- Cu2 In1 Ta1 (Fm-3m, #225), (110) in-plane biaxial strain of +3%, no out-of-plane cell relaxation: PET-OMat-S (machine-learned potential) (remark: without LO-TO splitting) highest zone-center phonon 164 cm⁻¹
- Ni1 V1 (Pm-3m, #221): HSEsol magnetic moment 1.50 μB per atom
- TiNb3 (Fm-3m): MACE-MPA-0 (machine-learned potential) lowest optical phonon at the zone centre (negative if imaginary) 105.7 cm⁻¹
- ordered CuIn0.5Al0.5O2 (C2/m, #12): r2SCAN meta-GGA lattice constant a 11.52 Å, lattice constant b 3.053 Å, lattice constant c 5.414 Å, density 5.865 g/cm³, mean distance to the nearest neighbour 1.888 Å, β of the conventional cell 98.21 °
- ordered GeSe0.5Te0.5 (R3m, #160): rVV10 volume 28.4 Å³ per atom
- Hf1 O3 Sr1 (R-3, #148), +2% equibiaxial strain in (0001): r2SCAN meta-GGA lattice constant a 5.761 Å, lattice constant c 15.79 Å, density 6.895 g/cm³, mean distance to the nearest neighbour 2.151 Å, shortest distance from O to its first shell of neighbours 2.069 Å, longest distance from O to its first shell of neighbours 2.175 Å; vs experiment: unstrained Hf1 O3 Sr1 (perovskite): density 7.74 g/cm³ (from unit-cell volume)
- Ca1 O1 S1 Zn1 (P6_3mc, #186), uniaxial [11-20] strain of +0.75%: DFT (PBEsol) lowest optical phonon at the zone centre (negative if imaginary) 67.44 cm⁻¹, mean electronic relative permittivity 4.943, long-wavelength refractive index (mean over directions) 2.223
- ceria (CeO2) (Fm-3m), +1.5% uniaxial strain along [001]: SOGGA calculated smallest direct gap 2.050 eV; vs experiment: unstrained CeO2 (cubic fluorite, Fm-3m): smallest direct gap 3.27 eV (powder, UV-vis absorption)